Computed values

Task: estimate the r²SCAN result for Na2TlAgF6 in R3.
Answer: volume 14.9 Å³ per atom

Q: What does r²SCAN give for CsAgPdCl6 in F-43m?
A: The average electron effective mass is 0.37 m0.

Task: estimate the G0W0 with spin-orbit coupling result for Ra2ScSbO6 in Fm-3m.
Answer: calculated band gap 5.59 eV

Experimentally, WO3 (P21/c) has a refractive index of 2.3 and a size of the birefringence of 0.42 (single crystal, 298 K, maximum birefringence, modified Chaulnes method).
Task: estimate the HSE06, of the electrons alone, at long wavelengths result for WO3 in Cc.
Answer: RI 1.993 and n_max − n_min 0.025

Task: estimate the r²SCAN result for Nb4VTe4 in I4/m.
Answer: spin polarization P of the electric current (P < 0 for minority spin) 0.0 %, minimum plasma energy ħω_p over all directions 1.08 eV, intraband plasma frequency maximised over crystal directions 1.76 eV, resistivity–mean free path product 63.4 10⁻¹⁶ Ω m², resistivity–mean free path product along the most favorable axis 37.6 10⁻¹⁶ Ω m² and worst-axis ρλ product 96.8 10⁻¹⁶ Ω m²

Q: What does r²SCAN give for Na5Li2Hg in P4/nmm?
A: The volume is 29.5 Å³ per atom.

When CsCu2Cl3 (Cmcm) is measured, the volume is 26.32 Å³/atom (diffraction).
Q: What does r²SCAN+rVV10 give for CsCu2Cl3 in Cmcm?
A: The volume is 24.6 Å³ per atom.

Q: What does r²SCAN+rVV10 give for LuPbBi in P4/nmm?
A: The volume is 28.6 Å³ per atom.

Q: What does r²SCAN give for CaZn5 in P6/mmm?
A: The density ρ is 5.97 g/cm3, the signed distance to the hull of all other phases (positive above) is -24 meV atom⁻¹, the cohesive energy is 1.84 eV/atom and the total DOS at the Fermi energy is 0.31 per eV per atom.

Q: What does r²SCAN give for Sr3Hg3Pb2Bi in P3m1?
A: The E_f is -0.58 eV/atom.

Task: estimate the r²SCAN, an upper bound result for DySbOSe2 in Pmn2_1.
Answer: polar well depth 4.3 meV atom⁻¹

Q: What does GGA-PBEsol give for SrIn3 in Pm-3m?
A: The density ρ is 6.66 g/cm3 and the total DOS at the Fermi energy is 0.47 per eV per atom.

Task: estimate the r²SCAN+U result for YCrF6 in R-3.
Answer: density ρ 4.96 g/cm3

Task: estimate the r²SCAN result for LiSb in P4/mmm.
Answer: r2SCAN resistivity of a square wire of width 8 nm at room temperature 16.6 uOhm cm

Q: What does r²SCAN+rVV10 give for pyrite-type zinc diselenide?
A: The 1/ε_∞ − 1/ε_0 entering the cooling rate is 0.0463.

Task: estimate the r²SCAN+rVV10 result for Ba2PdTe in R-3m.
Answer: density ρ 5.50 g/cm3 and cohesive energy 4.06 eV/atom

Task: estimate the r²SCAN+rVV10 result for lutetium(III) hydride in P6_3/mmc.
Answer: E_f -0.70 eV/atom

Q: What does r²SCAN give for ZnAl in P63/mmc?
A: The electrical resistivity due to phonon scattering at room temperature in the direction of highest conductivity, calculated with r²SCAN is 5.78 uOhm cm, the resistivity anisotropy ρ_max/ρ_min (r2SCAN) is 1.19, the electrical resistivity due to phonon scattering at 77 K, calculated with Ziman's formula and the r2SCAN functional is 0.98 uOhm cm, the r2SCAN phonon-limited TCR at room temperature is 0.37 % per K, the τ_Drude (300 K, r2SCAN) is 8.7 fs and the ħω_p (r²SCAN) is 9.31 eV.

Q: What does r²SCAN, for the best-conducting or the mean polarisation give for ZrTi3Sn2C2 in P3m1?
A: The lowest plasmon energy for the electric field along the most conductive direction or averaged over directions is 16.16 eV.

Task: estimate the r²SCAN+rVV10 result for Cs2TlAsI6 in R-3.
Answer: volume 44.3 Å³ per atom

Q: What does r²SCAN, from the Fermi surface give for TiAsTe in Immm?
A: The mean intraband plasma frequency is 1.61 eV.

Q: What does r²SCAN give for SrTeS3 in P2_12_12_1?
A: The E_f is -0.98 eV/atom.

Q: What does GGA-PBEsol give for Li2AuGe in F-43m?
A: The E_f is -0.51 eV/atom.

Task: estimate the r²SCAN result for CaY2Ge in R-3m (no spin).
Answer: density ρ 3.43 g/cm3, cohesive energy 3.91 eV/atom and total DOS at the Fermi energy 1.012 per eV per atom